Calculated properties

When L10 MnRh (P4/mmm, No. 123) is calculated with MACE-MPA-0 (machine-learned potential), the V/N is 14.2 Å3/atom. Measurements on MnRh (P4/mmm) find a volume of 13.75 Å³/atom (diffraction).

When WNiGa (P6̄2m, No. 189) is calculated with GGA-PBEsol, the wavenumber of the lowest-lying optical phonon at the Brillouin zone centre (negative if imaginary) is 72.73 1/cm.

We ran GAM on CaS₃ (Aea2, No. 41) (biaxial ε_∥ = -0.75%, (001) plane) and found that its V/N is 23.4 Å3/atom.

We ran RPA@r2SCAN on TeSbBr (P3m1, No. 156) and found that its formation enthalpy is -0.41 eV/atom.

We ran HSE12s+SOC on Na₅BiF₈ (C2/m, No. 12) (lattice fixed to that of Ag₅BiF₈) and found that its theoretical smallest valence-to-conduction band gap at the same k-point is 5.487 eV.

We ran DFT-LDA on Nb4Se3S5 (Cm) and found that its theoretical bandgap energy is 0.00 eV.

We ran AM05 on VTiCN (R3m) (at 7.5 GPa) and found that its N(E) within ~0.2 eV of E_F is 0.395 states/eV per atom and its mean magnitude of the group velocity on the Fermi surface is 4.521 10⁵ m/s.

We ran rev-vdW-DF2 on Zr₃AlC (Pm3̄m, No. 221) and found that its N(E) within ~0.2 eV of E_F is 0.469 states/eV per atom.